Calculated properties

tricalcium tungstate (Ca<sub>3</sub>WO<sub>6</sub>) (R-3) | HSE06@PBE | calculated band gap: 5.22 eV; vs measured: Ca3WO6 (P21/c): band gap 3.6 eV (powder, diffuse reflectance)
Si<sub>2</sub>GeO<sub>6</sub> (C222), biaxially strained by +1.5% in the (100) plane | PBE0@PBE | calculated band gap: 6.97 eV
IrAuRuAl (Pmmm), at p = 9 GPa | DFT (PBEsol) | calculated band gap: 0.00 eV
RhCu2Al6 (C2/m), at 15 GPa | DFT (PBE) | calculated band gap: 0.00 eV
W<sub>3</sub>Ge<sub>2</sub>Si<sub>4</sub> (C2/m), under +1.5% shear between [001] and [010] | DFT (PBE) | calculated band gap: 0.00 eV
cubic strontium zirconate (Pm-3m), at p = 4.5 GPa | HSE06 hybrid DFT | calculated band gap: 4.93 eV
tantalum pentoxide (Ta<sub>2</sub>O<sub>5</sub>) (Cmmm), -1% uniaxial deformation along [010] | HSE06@PBE | calculated band gap: 3.90 eV; vs measured: unstrained Ta2O5 (phase not stated): band gap 3.9 eV
trirutile zinc tantalate | HSE06 hybrid DFT | calculated band gap: 4.44 eV; vs measured: ZnTa2O6 (Pbcn): band gap 4.36 eV